Calculated properties

With GGA-PBEsol, we obtain for trigonal Hf6C2N3 [P-31m] a volume of 12.7 Å³ per atom.

Calculations on Ag8Mg16InGa7Te32 [I-42m] with HSEsol yield a net moment of 0.00 μB per atom.

Calculations on monoclinic Ca7MnV8O16 [C2] with HSE yield a net moment of 0.16 μB per atom.

Calculations on orthorhombic Sc3CP [Cmcm] with r²SCAN yield a largest atomic moment of 0.13 μB, a magnetisation of 0.00 T and a size of the spin polarisation at Fermi level of 0.00 %.

Calculations on orthorhombic SmInO3 [Pnma] with G0W0 from r²SCAN (remark: 4f levels left out) yield a calculated band gap by G0W0 of 4.75 eV. As measured, it has an optical gap of 4.12 eV (powder, diffuse reflectance).

Calculations on orthorhombic TiRhAs (210) [Pnma] with the study of adsorption in HSE06 (starting from r²SCAN's structures) yield an adsorption energy of H by HSE06 of -0.73 eV, an adsorption energy of CO by HSE06 of -1.828 eV and an adsorption energy of H less that of CO by HSE06 of 1.09 eV.

With r²SCAN, we obtain for triclinic V2SiO5 [P-1] a shear modulus of 86 GPa and a Young's modulus of 219 GPa.

With r²SCAN+U, we obtain for Li4Co2Si3O10 [C2/c] a density of 3.18 g/cm³ and an energy above competing phases of 35 meV/atom.

With the study of a defect in DD-RSH-CAM (with r²SCAN's lattice and size correction), we obtain for the sulfur vacancy in orthorhombic Hg2ZnS3 [Cmc21] a distance of the anion vacancy's deepest level from a band edge, by DD-RSH-CAM of 0.45 eV and a defect's donor level by DD-RSH-CAM, below the conduction-band bottom of 0.45 eV.

Calculations on monoclinic C6O2N4F6 [P21/c] with r²SCAN+rVV10 yield a bulk modulus of 13 GPa.

Calculations on orthorhombic Fe2Pd3 [Cmcm] with r²SCAN yield a shear modulus of 43 GPa and a Young's modulus of 120 GPa.

With r²SCAN, we obtain for Lu2SI2 [R-3m] a net moment of 0.00 μB per atom.

Calculations on monoclinic BaYCl5 (111) [C2/c] with r²SCAN yield an ionization potential of 7.67 eV.

Calculations on a phosphorus dopant on a selenium site in cubic ordered Mg0.25Zn0.75Se [P-43m] with the study of a defect (r²SCAN, against HSE06's band edges, with one trapped carrier's self-interaction removed) yield a defect's formation energy in mid-gap, under the growth that favours it of 0.78 eV.

Calculations on NdCrO3 [Pnma] with HSE yield a density of 7.08 g/cm³ and an energy above competing phases of -99 meV/atom. In experiments on it, the density is 7.088 g/cm³ (perovskite, from unit-cell volume).

Calculations on tetragonal LuAg16Ga7Al8Se32 [I-4] with HSEsol yield a net moment of 0.00 μB per atom.